Calculated properties

| Formula | Space group | Case | lab value | Functional | Average volume per atom [A^3/atom] |
|---|---|---|---|---|---|
| Sn2H2Cl4 | P21/c | at 2 GPa | - | LDA | 20.0 |
| Ti₂Mn₃Al | No. 65 | - | - | PET-OMat-S (machine-learned potential) | 13.3 |
| ordered InAu₂Sb₀.₅P₀.₅ | No. 139 | - | - | PET-OMat-S (machine-learned potential) | 22.3 |
| L12 TiAl3 | Pm-3m | -2% uniaxial strain along [110] | - | GGA-PBEsol | 15.2 |
| bismite (bismuth sesquioxide) | - | (001) biaxial strain, ε = +1.5% | unstrained Bi2O3 (P21/c): volume 16.51 Å³/atom (diffraction) | GGA-PBEsol | 16.6 |
| VAu | No. 123 | - | - | GGA-PBEsol | 14.8 |
| ordered W₁.₅Mo₁.₅Ni | No. 99 | - | - | GGA-PBEsol | 14.2 |
| FrCsAu6Se4 | C2/m | - | - | GGA-PBEsol | 30.0 |
| Pd2AgSn | P4/mmm | - | - | GGA-PBEsol | 16.4 |
| Sr₂Mn₂CP₂ | No. 12 | - | - | r²SCAN | 17.7 |
| C₆Cl₂N₄S₂ | No. 14 | at 2 GPa | C6Cl2N4S2 (P21/c) at ambient pressure: volume 15.53 Å³/atom (293 K, diffraction) | rVV10 | 13.9 |
| LaRu₂AsP | No. 107 | - | - | PET-OMat-S (machine-learned potential) | 18.5 |
| Ta2RuC | P63/mmc | at 15 GPa | - | r2SCAN+SOC | 13.1 |
| full-Heusler MnCo₂Si | - | (001) biaxial strain, ε = +2.4% | unstrained MnCo2Si (Fm-3m): volume 11.09 Å³/atom (diffraction) | TM | 11.1 |
| TiTaW₄ | No. 216 | - | - | GGA-PBEsol | 16.9 |
| LiAg₂BiCl₆ | No. 146 | - | - | SCAN | 24.1 |